r2SCAN run on YTaN2 (space group P3m1), P3m1 order with 25% unlike pairs finished: ρ = 10.05 g cm⁻³, mean nearest-neighbour (NN) spacing = 2.262 Å, cell parameter a = 3.227 Å, length of lattice vector c = 21.84 Å
rVV10 run on triclinic C8H10N2O6 (space group P1, #1), ε_[100] = -1.2%, uniaxial finished: volume per atom = 9.0 Å^3/atom; vs experimental value: unstrained C8H10N2O6 (P1): volume 9.63 Å³/atom (293 K, diffraction)
r2SCAN run on InGa2B2Bi5 (space group R3m), +3.6% biaxial strain in the (0001) plane finished: electronic density of states near the Fermi level (within about 0.2 eV) = 0.175 states/eV per atom, half-trace of the in-plane stress tensor (compression negative) = 2.891 GPa
MACE-MPA-0 (machine-learned potential) run on rhombohedral intermetallic Ta2TiCo9 (space group R3m, #160) finished: C44 = 77.92 GPa, ν_H = 0.313, polycrystalline longitudinal elastic wave velocity v_l = 5.668 km s⁻¹, transverse wave speed c_T in a polycrystalline solid = 2.957 km s⁻¹, Debye temperature Θ_D from the average sound velocity = 429.4 K
PBEsol run on cubic intermetallic AlAg3 (space group Pm-3m, #221) finished: electronic density of states near the Fermi level (within about 0.2 eV) = 0.290 states/eV per atom, average v_F = 12.06 10⁵ m/s, Hill-averaged shear modulus G_H = 33.52 GPa, E_Hill = 91.94 GPa, C11 = 138.3 GPa, C12 = 109.6 GPa
PBEsol+DMFT run on rhombohedral intermetallic WCu2Co (space group R-3m, #166) finished: largest screened d-shell local moment in the paramagnetic phase = 1.124 μ_B, max. instantaneous d moment = 1.738 μ_B, quasiparticle mass enhancement 1/Z = 2.856
optB88-vdW run on orthorhombic trifluorophosphine (space group Ama2, #40) finished: calculated band gap E_g = 5.72 eV
r2SCAN run on monoclinic magnesium hafnium oxide Mg2HfO4 (space group C2/m, #12) finished: ΔH_f = -3.33 eV/atom